We ran MS1 on beta-V2O5 in P21/m (-1.2% uniaxial strain along [100]) and found that its computed band gap is 1.89 eV. In the lab, unstrained V2O5 (Pmmn) shows an optical gap of 2.31 eV (powder, diffuse reflectance). We ran hybrid DFT (HSE06) on Ba2Te2SeS3 in Fmm2 (remark: doubtful: the cell and its end members may not have kept one structure) and found that its energy of mixing from BaTeSe2 and BaTeS2 in the P4mm structure is 7.725 meV/atom. We ran hybrid DFT (HSE06) on Nb4WCr in P4/mmm and found that its computed band gap is 0.00 eV. We ran PET-OMAD-S (machine-learned potential) on Sc5Ga3N8 in Pmmm (remark: without LO-TO splitting) and found that its top optical phonon is 690 cm-1. When Na2CsNbO4 in I-42m (-2% equibiaxial strain in (001)) is calculated with DFT (PBEsol), the static permittivity is 6.5. When Zr2GaN in R-3m is calculated with DFT (PBEsol), the elastic constant C13 is 107.8 GPa, the elastic constant C33 is 230.5 GPa, the elastic constant C44 is 89.55 GPa, the Poisson's ratio (Hill average) is 0.274, the longitudinal speed of sound in a polycrystal is 6.104 km/s and the transverse speed of sound in a polycrystal is 3.408 km/s. We ran DFT (PBEsol) on NaLi3Br4 in Pm-3m and found that its energy of formation is -1.65 eV/atom. When Zr2Si in I4/mcm (+1.6% equibiaxial strain in (001)) is calculated with DFT (r2SCAN), the volume is 19.8 Å³/atom. When unstrained Zr2Si (I4/mcm) is measured, the volume is 19.39 Å³/atom (diffraction). We ran DFT (r2SCAN) on PdNiGe in P4/nmm (-0.5% axial strain in the [001] direction) and found that its resistivity times mean free path, ρλ (along c) is 29.69 10⁻¹⁶ Ω m², its energy relative to the unstrained cell is 0.214 meV/atom and its uniaxial stress, positive in tension is -1.063 GPa. When CaInGe in P3m1 is calculated with DFT (PBEsol), the energy of formation is -0.42 eV/atom. When TiTaMoAl in Cmm2 is calculated with DFT (PBEsol), the density of states within about 0.4 eV of the Fermi level is 0.561 states/eV per atom and the highest zone-centre vibration of the computed cell is 327.7 cm⁻¹. We ran DFT (PBEsol) on WB2 in R-3m and found that its energy of formation is -0.38 eV/atom.